Simulation summary

1. Si₈Ge₅Sn₃ [Cm, no. 8], P_Si center (site 7 of 8), 1 in 16: PBEsol (remark: doubtful: it relaxed to a cell whose proportions differ from the given one's by over 8%) density of states within about 0.4 eV of the Fermi level 0.203 states/eV per atom
2. Ge₇Si₂C₃ [Cm, no. 8], V_C⁰ center (site 2 of 3), 36-atom cell: r2SCAN+SOC density of states within about 0.4 eV of the Fermi level 0.152 states/eV per atom
3. Ti₈C₃N₄ [C2/m, no. 12], Si_C center (site 2 of 2), 1 in 6: HISS density of states within about 0.4 eV of the Fermi level 0.241 states/eV per atom
4. Ge6C [C2/m]: GFN1-xTB (tight binding) density of states within about 0.4 eV of the Fermi level 0.075 states/eV per atom
5. SrRh₄P₃ [P4/mmm, no. 123], S_P center (4-fold site), 1 in 12: vdW-DF3-opt1 density of states within about 0.4 eV of the Fermi level 0.403 states/eV per atom
6. Ir₃PtGe₄ [Pm, no. 6], Al_Ge center (next to 4 Ir and 2 Pt), 1 in 16: r²SCAN density of states within about 0.4 eV of the Fermi level 0.369 states/eV per atom
7. A15 Nb₃Si: HSE06 density of states within about 0.4 eV of the Fermi level 0.884 states/eV per atom
8. Ni₂BiSbAsP [P2₁, no. 4]: PBEsol density of states within about 0.4 eV of the Fermi level 0.435 states/eV per atom, energy of mixing from Ni2BiSbAs2 and Ni2BiSbP2 in the P21 structure 12.59 meV/atom
9. Sn5HgSe6 [C2/m], Ag substituting for Sn (site 1 of 3), 1 in 15: PBEsol density of states within about 0.4 eV of the Fermi level 0.303 states/eV per atom
10. Ti₃Co₄Ni₂Al₃ [P4mm, no. 99], Ti_Ni⁰ center (13-fold site), 48-atom cell: r²SCAN density of states within about 0.4 eV of the Fermi level 0.621 states/eV per atom, spin polarisation near the Fermi level 14.71 %
11. Au₃Ag₇Zn [P3, no. 143], Cu_Au center, 1 in 9: r²SCAN (remark: doubtful) density of states within about 0.4 eV of the Fermi level 0.242 states/eV per atom
12. WCo2Ni [P4/mmm]: r2SCAN+SOC (remark: doubtful: the average over energy may be far from the value at the Fermi level itself, and can even change the other way) density of states within about 0.4 eV of the Fermi level 0.803 states/eV per atom
13. LaPtAlO6 [P312]: r²SCAN density of states within about 0.4 eV of the Fermi level 0.650 states/eV per atom
14. Ba₂AgZn₃Sb₄ [C222, no. 21], Sn_Sb center (site 1 of 3), 1 in 12: optB88-vdW density of states within about 0.4 eV of the Fermi level 0.255 states/eV per atom
15. Cu₃Nb₂O₈ [P1̄, no. 2]: PBEsol (remark: not the ground state) density of states within about 0.4 eV of the Fermi level 0.295 states/eV per atom, spin polarisation near the Fermi level -8.61 %, largest spin moment on one atom 0.541 μB [experiment: ordered moment = 0.69 μB (triclinic, polar helicoidal magnetic phase, powder, for Cu, 1.6 K)]
16. L12 TiIr₃, Cd_Ir center, 1 in 24: r2SCAN+SOC density of states within about 0.4 eV of the Fermi level 0.655 states/eV per atom
17. Pd₃Nb₆S₁₇Br [Cm, no. 8]: r²SCAN density of states within about 0.4 eV of the Fermi level 0.169 states/eV per atom
18. Ti₂GeN [P6₃/mmc, no. 194]: r2SCAN+SOC density of states within about 0.4 eV of the Fermi level 0.525 states/eV per atom
19. Mg₅Ni [P6̄2m, no. 189]: SOGGA density of states within about 0.4 eV of the Fermi level 0.439 states/eV per atom
20. SrZrCu₁₀ [Pmmm, no. 47], Zn_Cu center (site 2 of 5), 1 in 20: r2SCAN+SOC density of states within about 0.4 eV of the Fermi level 0.521 states/eV per atom
21. Ti₂Ni [Fd3̄m, no. 227], Ga_Ni center, 1 in 8: HISS density of states within about 0.4 eV of the Fermi level 0.409 states/eV per atom
22. PdCuAl₂ [P4/mmm, no. 123]: GAM density of states within about 0.4 eV of the Fermi level 0.203 states/eV per atom
23. NbMoS₂Se₂ [Imm2, no. 44]: PBEsol density of states within about 0.4 eV of the Fermi level 0.380 states/eV per atom
24. Ca₂Pt₂In₃Sn [Cm, no. 8], Na_Ca center (next to 8 In, 3 Pt and 2 Sn), 1 in 8: PBEsol density of states within about 0.4 eV of the Fermi level 0.372 states/eV per atom
25. Zr₃IrRhAuZn₃ [P3, no. 143], Rh_Zr⁰ center, 27-atom cell: r2SCAN+SOC density of states within about 0.4 eV of the Fermi level 0.547 states/eV per atom
26. TiVCrMn [P4mm]: r²SCAN density of states within about 0.4 eV of the Fermi level 1.105 states/eV per atom
27. MgLa₃In₁₂ [P4/mmm, no. 123]: N12 density of states within about 0.4 eV of the Fermi level 0.521 states/eV per atom
28. YCuMnTe₃ [Cmcm, no. 63], Ga_Mn center, 1 in 6: rVV10 density of states within about 0.4 eV of the Fermi level 0.301 states/eV per atom, spin polarisation near the Fermi level 19.89 %, net spin moment of the cell 23.57 μB, largest spin moment on one atom 4.093 μB
29. La₂AgCu [Pmn2₁, no. 31], Pt_Ag center, 1 in 8: PBEsol density of states within about 0.4 eV of the Fermi level 0.936 states/eV per atom
30. La₂Pd₄Ga₃Si [C222, no. 21], V_Ga⁰ center (5-fold site), 30-atom cell: PBEsol density of states within about 0.4 eV of the Fermi level 0.565 states/eV per atom
31. Sc₂IrCo [Fm3̄m, no. 225], Co_Ir⁰ center, 32-atom cell: vdW-DF-C09 density of states within about 0.4 eV of the Fermi level 0.457 states/eV per atom, spin polarisation near the Fermi level 9.87 %, net spin moment of the cell 2.132 μB, largest spin moment on one atom 0.408 μB
32. Y₄Ir₄Ga [C2/m, no. 12], Irᵢ⁰ center, 27-atom cell: HSE06 density of states within about 0.4 eV of the Fermi level 0.408 states/eV per atom